Calculated properties

1. orthorhombic yttrium cobalt silicide YCoSi2 (space group Cmcm): r2SCAN density 5.26 g/cm³, energy above competing phases -6 meV/atom, cohesive energy 5.29 eV/atom, states at Fermi level 0.44 per eV per atom
2. hexagonal In2BAs3O12 (0001) surface (space group P63/m): r2SCAN surface energy 0.79 J/m²
3. Ba2Sc2O5 (space group Pbam): r2SCAN with independent particles and HSE06's gap, at 589 nm birefringence at 589 nm, if that lies below the direct gap 0.021, refractive index at 589 nm, if that lies below the direct gap 2.01
4. monoclinic zirconium molybdenum oxide ZrMo2O8 (space group C2/c): r2SCAN volume 13.1 Å³ per atom [measured: volume = 13.00 Å³/atom (diffraction)]
5. tetragonal magnesium niobium oxide Mg3Nb2O8 (space group I41/a): HSE06 calculated band gap 5.27 eV
6. tetragonal intermetallic In4PbBi3 (111) surface (space group I4/mcm): r2SCAN+rVV10 work function 4.11 eV
7. monoclinic Na3SiTe3 (space group P21/c): r2SCAN shear modulus 10 GPa, Young's modulus 25 GPa
8. hexagonal titanium gallium carbide Ti3GaC2 (space group P63/mmc), spin-orbit: if heavy: phonons alone in r2SCAN, at 300 K phonon-limited resistivity at 300 K 18.60 μΩ cm, mean free path of electrons at 300 K in r2SCAN, with any correction for spin-orbit coupling 10.4 nm